crystal; space group; system; theory; remark; result; observed
rock-salt ZrC; Fm-3m; +1% uniaxial strain along [111]; CHGNet 0.3.0 (machine-learned potential); -; lowest optical phonon at the zone centre (negative if imaginary) 248.3 cm⁻¹; -
tetragonal ordered In₀.₂Ga₀.₈P; I-4m2, no. 119; -; PET-OMat-S+D3(BJ) (machine-learned potential); without LO-TO splitting; highest zone-center phonon frequency 380 cm-1; -
Al2S2Te; I41md; -; DFT-PBEsol; -; "elastic constant C33 51.66 GPa; elastic constant C44 21.77 GPa; highest zone-centre vibration of the computed cell 474.4 cm⁻¹; Poisson's ratio (Hill average) 0.210; longitudinal speed of sound in a polycrystal 4.080 km/s; transverse speed of sound in a polycrystal 2.472 km/s"; -
tetragonal HfZrPdZn; P4mm, no. 99; -; DFT-PBEsol; -; "density of states within about 0.2 eV of the Fermi level 0.849 states/eV per atom; mean Fermi velocity 3.110 10⁵ m/s; shear modulus (Hill average) 35.57 GPa; Young's modulus (Hill average) 98.07 GPa; elastic constant C11 162.0 GPa; elastic constant C12 129.9 GPa"; -
chalcopyrite ZGP; -; +1% biaxial strain in the (110) plane; DFT (LDA); -; volume 19 Å³/atom; unstrained ZnGeP2 (I-42d): volume = 20.05 Å³/atom (diffraction)
monoclinic LiHgBr₃; C2/m, no. 12; +1% biaxial strain in the (001) plane; HSE06+D3(BJ); -; lowest optical phonon at the zone centre (negative if imaginary) 16.50 cm⁻¹; -
tetragonal InScB₂Sb₄; I-42m, no. 121; -; DFT (r2SCAN); -; volume 25 Å³/atom; -
orthorhombic TaWTi₂C₄; Pmm2, no. 25; -; LAK; -; volume 11 Å³/atom; -
tetragonal RuPt₂Ag; P4/mmm, no. 123; -; DFT (r2SCAN); -; "resistivity from phonons at 300 K (in the basal plane) 13.78 μΩ cm; resistivity from phonons at 300 K (along c) 21.65 μΩ cm; electron-phonon coupling constant λ 0.469; electrons' mean free path at 300 K 5.525 nm"; -
rhombohedral SrSi₂ (strontium disilicide); R-3m, no. 166; -; HISS; -; calculated band gap 0.0 eV; SrSi2 (P4132): band gap = 0.04 eV (infrared optical conductivity)
orthorhombic SrIr₂Ge₂; Fmmm, no. 69; -; DFT (r2SCAN); -; "density of states within about 0.4 eV of the Fermi level 0.255 states/eV per atom; highest zone-centre vibration of the computed cell 245.4 cm⁻¹"; -
orthorhombic Ag₂HgSnS₂Se₂; Fmm2, no. 42; +2.4% biaxial strain in the (001) plane; DFT (r2SCAN); doubtful: the gap is so narrow that the bands may be crossed or inverted; calculated smallest direct gap 0.034 eV; -
monoclinic Ag₅Sn; C2, no. 5; -1% biaxial strain in the (100) plane; DFT (r2SCAN); -; lowest optical phonon at the zone centre (negative if imaginary) 63.10 cm⁻¹; -
chalcopyrite zinc tin arsenide; -; -; hybrid DFT (HSE06); -; calculated smallest direct gap 0.663 eV; band gap = 0.7 eV
YAuOSe; Cmme; -; rev-vdW-DF2; -; calculated smallest direct gap 0.622 eV; -
monoclinic Fr₂AsOCl₃F₂; Cm, no. 8; -; r2SCAN+D3(BJ); -; mean electron effective mass 0.86 m_e; -
KLiMg3O4; Cm; -; DFT (LDA); -; formation energy -2.7 eV/atom; -
Hg4Ag3; I4/mmm; -; DFT (r2SCAN); -; density of states within about 0.2 eV of the Fermi level 0.297 states/eV per atom; -
SrAlInSnO6; R3; -; DFT (LDA); doubtful: it includes the strain energy of another functional's geometry; formation energy -2.6 eV/atom; -
tetragonal NiCu₈; I4/mmm, no. 139; -; GFN1-xTB (tight binding); -; volume 14 Å³/atom; -
trigonal KLuSe₂; P-3m1, no. 164; +1% biaxial strain in the (10-10) plane; DFT (r2SCAN); without LO-TO splitting; highest zone-center phonon frequency 183 cm-1; -
hexagonal CsScO₂; P6₃/mmc, no. 194; -; DFT-PBEsol; -; formation energy -2.7 eV/atom; -
La2BiO2; I4/mmm; +0.8% biaxial strain in the (001) plane; hybrid DFT (HSE06); -; "density of states within about 0.2 eV of the Fermi level 0.130 states/eV per atom; energy relative to the unstrained cell 1.356 meV/atom; mean in-plane stress, positive in tension 1.118 GPa"; -
RbBiCl3F; Cm; -; DFT-PBEsol; -; "density 3.936 g/cm³; mean distance to the nearest neighbour 2.625 Å; lattice constant a 9.682 Å; lattice constant b 4.391 Å; lattice constant c 9.158 Å; β of the conventional cell 114.5 °"; -